* Ta6S (C2/c): r2SCAN V/N 18 Å^3/atom [experiment: volume 17.44 Å³/atom (diffraction)]
* AgAlTe0.75S1.25 (I-42d), randomly mixed alloy: r²SCAN+rVV10 V/N 24 Å^3/atom
* cubic MgHg3Te4 (P-43m): r²SCAN+rVV10 V/N 34 Å^3/atom
* orthorhombic ScTi2N3 (Immm): r2SCAN V/N 10 Å^3/atom
* monoclinic Mg2I3Cl (C2/m): r²SCAN+rVV10 V/N 33 Å^3/atom
* triclinic Bi4O7 (P-1): r2SCAN V/N 16 Å^3/atom [experiment: volume 15.47 Å³/atom (diffraction)]
* Cu0.25Ag0.75AlS2 (I-42d), randomly mixed alloy: r2SCAN V/N 20 Å^3/atom
* Mo0.85Zr0.15S2 (R3m), randomly mixed alloy: r²SCAN+rVV10 V/N 18 Å^3/atom
* monoclinic PtIrTe4 (P2/m): r²SCAN+rVV10 V/N 25 Å^3/atom
* Bi1.875La0.125S3 (Pnma), randomly mixed alloy: r²SCAN+rVV10 V/N 25 Å^3/atom
* tetragonal K4ThMo4O16 (I4_1/a): r2SCAN V/N 18 Å^3/atom [experiment: volume 17.54 Å³/atom (293 K, diffraction)]
* Ge0.938Mg0.062Se (Pnma), randomly mixed alloy: r²SCAN+rVV10 V/N 24 Å^3/atom
* Ti0.95Zr0.05O2 (Pbca), randomly mixed alloy: r2SCAN V/N 11 Å^3/atom
* cubic Sr2CoTaO6 (Fm-3m): r2SCAN V/N 12 Å^3/atom
* cubic BeTe (F-43m): r2SCAN V/N 23 Å^3/atom
* MoSe0.5S1.5 (P6_3/mmc), randomly mixed alloy: r²SCAN+rVV10 V/N 19 Å^3/atom
* Zn0.375Mg0.625V2O4 (I41/a), random alloy: r²SCAN+U V/N 11 Å^3/atom
* CuIn0.5B0.5Se2 (I-42d), randomly mixed alloy: r2SCAN V/N 21 Å^3/atom
* Cu2Ti0.25La0.75In (Fm-3m), randomly mixed alloy: r2SCAN V/N 19 Å^3/atom
* hexagonal KZnSb (P6_3/mmc): r²SCAN+rVV10 V/N 30 Å^3/atom [experiment: volume 31.24 Å³/atom (diffraction)]
* Ba0.905Pb0.095TiO3 (P4mm), randomly mixed alloy: r2SCAN (remark: The cell didn't keep the structure that is given, since the atoms of one kind of site moved 0.10 Å together, so its values are those of a distorted form) V/N 13 Å^3/atom
* Ca2ICl3 (C2/m): r²SCAN+rVV10 V/N 31 Å^3/atom
* modderite (CoAs): r2SCAN V/N 13 Å^3/atom [experiment: volume 13.52 Å³/atom (diffraction)]
* Sc0.25Mn0.75S (Fm-3m), random alloy: r2SCAN V/N 17 Å^3/atom